CuHgSTe [P3m1, trigonal] by MACE-MPA-0 (machine-learned potential) => shear modulus (Hill average) 12.51 GPa, Young's modulus (Hill average) 34.47 GPa, elastic constant C11 56.37 GPa, elastic constant C12 38.98 GPa, elastic constant C13 37.34 GPa, elastic constant C33 94.45 GPa
MoGeNi [I4mm, tetragonal] by MACE-MPA-0 (machine-learned potential) => shear modulus (Hill average) 30.89 GPa, Young's modulus (Hill average) 87.55 GPa, elastic constant C11 195.3 GPa, elastic constant C12 154.5 GPa, elastic constant C13 169.1 GPa, elastic constant C33 226.4 GPa
TaAu$_{3}$S$_{2}$Te$_{2}$ [Cmm2, orthorhombic] by MACE-MPA-0 (machine-learned potential) => shear modulus (Hill average) 9.65 GPa, Young's modulus (Hill average) 24.91 GPa, Poisson's ratio (Hill average) 0.291, longitudinal speed of sound in a polycrystal 2.027 km/s, transverse speed of sound in a polycrystal 1.101 km/s, elastic Debye temperature 119.8 K
ZnHg2STe2 [P3m1], on the lattice of CdHg2STe2 by PBEsol => shear modulus (Hill average) 17.02 GPa, Young's modulus (Hill average) 43.67 GPa, elastic constant C11 57.56 GPa, elastic constant C12 21.04 GPa, elastic constant C13 18.52 GPa, elastic constant C33 71.76 GPa
WZn$_{6}$O$_{8}$ [Fm-3m, cubic] by r2SCAN (remark: doubtful) => shear modulus (Hill average) 45.44 GPa, Young's modulus (Hill average) 122.0 GPa, elastic constant C11 168.1 GPa, elastic constant C12 109.2 GPa, elastic constant C44 60.76 GPa, Poisson's ratio (Hill average) 0.342
cubic SrZrO3 [Pm-3m] by PET-OMAD-S (machine-learned potential) => shear modulus (Hill average) 89.02 GPa, Young's modulus (Hill average) 224.6 GPa, elastic constant C11 327.9 GPa, elastic constant C12 71.78 GPa, elastic constant C44 69.55 GPa, Poisson's ratio (Hill average) 0.262; vs experiment: SrZrO3 (Pnma): Poisson's ratio = 0.25; SrZrO3 (perovskite, Pnma): Young's modulus = 169.5 GPa (ceramic, pressureless sintered, nanoindentation)
SnGe [Fm-3m] by PET-MAD-S 1.6 (machine-learned potential) => shear modulus (Hill average) 25.86 GPa, Young's modulus (Hill average) 66.40 GPa, elastic constant C11 126.0 GPa, elastic constant C12 13.77 GPa, elastic constant C44 14.47 GPa, Poisson's ratio (Hill average) 0.284
Sn$_{2}$CuAg$_{5}$ [Pmm2, orthorhombic] by PET-MAD-S 1.6 (machine-learned potential) => shear modulus (Hill average) 21.83 GPa, Young's modulus (Hill average) 60.22 GPa
HfVN2 [P4/mmm] by SevenNet-0 (machine-learned potential) => shear modulus (Hill average) 57.31 GPa, Young's modulus (Hill average) 161.2 GPa, elastic constant C11 346.6 GPa, elastic constant C12 282.4 GPa, elastic constant C13 177.1 GPa, elastic constant C33 645.9 GPa
AlLaSc$_{2}$O$_{6}$ [R3, rhombohedral] by MACE-MPA-0 (machine-learned potential) => shear modulus (Hill average) 61.21 GPa, Young's modulus (Hill average) 161.3 GPa, elastic constant C11 268.9 GPa, elastic constant C12 128.3 GPa, elastic constant C13 87.01 GPa, elastic constant C33 208.0 GPa
TaLi$_{2}$SbO$_{6}$ [P4/m, tetragonal] by MACE-MPA-0 (machine-learned potential) => shear modulus (Hill average) 97.40 GPa, Young's modulus (Hill average) 239.2 GPa, elastic constant C11 239.2 GPa, elastic constant C12 114.8 GPa, elastic constant C13 56.42 GPa, elastic constant C33 397.1 GPa
Sn$_{2}$GeSi$_{5}$ [Cmm2, orthorhombic] by PET-OMat-S (machine-learned potential) => shear modulus (Hill average) 40.99 GPa, Young's modulus (Hill average) 101.8 GPa, Poisson's ratio (Hill average) 0.241, Vickers hardness (empirical estimate) 6.189 GPa, longitudinal speed of sound in a polycrystal 5.581 km/s, transverse speed of sound in a polycrystal 3.260 km/s
Sc3TlC [Pm-3m] by PBEsol => shear modulus (Hill average) 88.42 GPa, Young's modulus (Hill average) 207.6 GPa, elastic constant C11 233.7 GPa, elastic constant C12 42.20 GPa, elastic constant C44 83.85 GPa, Poisson's ratio (Hill average) 0.174
9R-BaGeO$_{3}$ by MACE-MPA-0 (machine-learned potential) => shear modulus (Hill average) 61.29 GPa, Young's modulus (Hill average) 153.3 GPa, energy relative to the P63/mmc structure -10.48 meV/atom, Poisson's ratio (Hill average) 0.250, longitudinal speed of sound in a polycrystal 5.420 km/s, transverse speed of sound in a polycrystal 3.128 km/s
HfTi4N5 [R-3m] by GFN1-xTB (tight binding) => shear modulus (Hill average) 109.0 GPa, Young's modulus (Hill average) 281.5 GPa, elastic constant C11 375.4 GPa, elastic constant C12 159.2 GPa, elastic constant C13 146.4 GPa, elastic constant C33 362.5 GPa; vs experiment: Ti0.8Hf0.2N (alloy, Fm-3m): Young's modulus = 447 GPa (film, Berkovich nanoindentation)
2H-AlP by r2SCAN => shear modulus (Hill average) 50.61 GPa, Young's modulus (Hill average) 128.1 GPa, energy relative to the zinc blende structure 5.15 meV/atom, Poisson's ratio (Hill average) 0.265, Vickers hardness (empirical estimate) 7.643 GPa; vs experiment: AlP (F-43m): microindentation hardness = 5.5 GPa